With DFT (PBEsol), we obtain for fcc cobalt a maximum local spin moment of 1.690 μ_B. Experimentally, Co (cubic close-packed (fcc), nanocrystalline, Fm-3m) has an ordered moment of 1.8 μB (film, 21.6 nm, for Co, 300 K, SQUID magnetometry).

Calculations on B1 magnesium oxide with DFT (r2SCAN) (remark: without LO-TO splitting) yield a highest optical phonon frequency at Γ of 399 cm^-1. Measurements on it find a highest zone-centre phonon of 396 cm⁻¹ (rocksalt, single crystal, 300 K, infrared spectroscopic ellipsometry).

Calculations on Ba2YInSe5 (barium yttrium indium selenide) [Cmc2_1] (biaxially strained by +0.5% in the (001) plane) with DFT (PBEsol) yield a calculated band gap Eg of 1.04 eV. As measured, unstrained Ba2YInSe5 (Cmc21) has a band gap of 2.31 eV (powder, diffuse reflectance).

With DFT (LDA), we obtain for TiNbAl6 intermetallic [C2/m] (biaxially strained by +1% in the (100) plane) a density of states N(E) averaged over approximately EF ± 0.2 eV of 0.340 states/eV per atom, an elastic strain energy of 2.835 meV/atom and an average in-plane stress (σxx + σyy)/2 (tensile > 0) of 3.006 GPa.